With HSE06 hybrid DFT, we obtain for lithium hafnium nitride (Li2HfN2) (#164) a mean atomic volume of 9.8 Å³/atom. With DFT (PBEsol), we obtain for barium chromium fluoride (BaCrF6) (#166) ((0001) biaxial strain, ε = -0.5%) a mean atomic volume of 13.6 Å³/atom. When unstrained BaCrF6 (R-3m) is measured, the volume is 13.83 Å³/atom (diffraction). Calculations on lanthanum nickel oxide (LaNiO2) (#123) ((001) biaxial strain, ε = -2.4%) with DFT (PBEsol) yield a mean atomic volume of 12.2 Å³/atom. With r2SCAN meta-GGA, we obtain for CoCu4In intermetallic (#216) (remark: not the ground state; doubtful) a mean atomic volume of 13.3 Å³/atom. With MS0, we obtain for Sc2SiTe (#160) a mean atomic volume of 23.6 Å³/atom. Calculations on MoTa2CN2 (#40) with SevenNet-l3i5 (machine-learned potential) yield a mean atomic volume of 11.5 Å³/atom. Calculations on zinc germanide (Zn3Ge5) (#166) with MACE-MPA-0 (machine-learned potential) (remark: doubtful: it relaxed to a cell whose proportions differ from the given one's by over 8%) yield a mean atomic volume of 18.4 Å³/atom. With PET-OMAD-S+D3(BJ) (machine-learned potential), we obtain for InAsS4 (I-4) (remark: doubtful: it relaxed to a cell whose proportions differ from the given one's by over 8%) a mean atomic volume of 23.1 Å³/atom. With DFT (PBEsol), we obtain for SnCdAg2Se2Te2 (#42) a mean atomic volume of 29.9 Å³/atom. Calculations on Zr2AuZn (Pmmm) with HSE06 hybrid DFT yield a mean atomic volume of 19.0 Å³/atom. With DFT (PBEsol), we obtain for half-Heusler ZnNaSb (#216) a mean atomic volume of 22.7 Å³/atom. As measured, ZnNaSb (P4/nmm) has a volume of 24.61 Å³/atom (diffraction). With r2SCAN meta-GGA, we obtain for BaZnAl3 (I4mm) a mean atomic volume of 22.7 Å³/atom. With MS-PBEl, we obtain for NbRh3Cd2 intermetallic (#123) a mean atomic volume of 16.3 Å³/atom. Calculations on α-cristobalite-like CO2 (#92) with DFT (PBEsol) yield a mean atomic volume of 7.6 Å³/atom. As measured, CO2 (Pa-3) has a volume of 14.82 Å³/atom (150 K, diffraction). With MS-PBEl, we obtain for Zr8Co2NiPd intermetallic (#89) a mean atomic volume of 18.7 Å³/atom. With r2SCAN meta-GGA, we obtain for InGa2AlAs4 (Pmm2) (+1.6% biaxial strain in the (100) plane) a mean atomic volume of 24.7 Å³/atom. Calculations on HgAg2SiSTe3 (#8) with PET-OMAD-S (machine-learned potential) yield a mean atomic volume of 28.2 Å³/atom. Calculations on scandium zinc oxide (Sc2ZnO4) (#160) with r²SCAN+D3(BJ)-ATM yield a mean atomic volume of 12.1 Å³/atom. Calculations on calcium nickel oxide (CaNi4O8) (#166) (-1.5% [0001] uniaxial strain) with PET-OMat-S (machine-learned potential) yield a mean atomic volume of 12.0 Å³/atom. With DFT (PBEsol), we obtain for tin carbide (Sn7C) (#8) a mean atomic volume of 28.6 Å³/atom. Calculations on Al4NP2As (#115) with PET-OMat-S (machine-learned potential) yield a mean atomic volume of 18.2 Å³/atom. With rVV10, we obtain for W3MoS4O4 (Pm) a mean atomic volume of 15.1 Å³/atom. With r2SCAN meta-GGA, we obtain for NiZnGa intermetallic (#38) a mean atomic volume of 14.8 Å³/atom. With r²SCAN+rVV10, we obtain for V2MgO2F8 (#12) a mean atomic volume of 13.8 Å³/atom.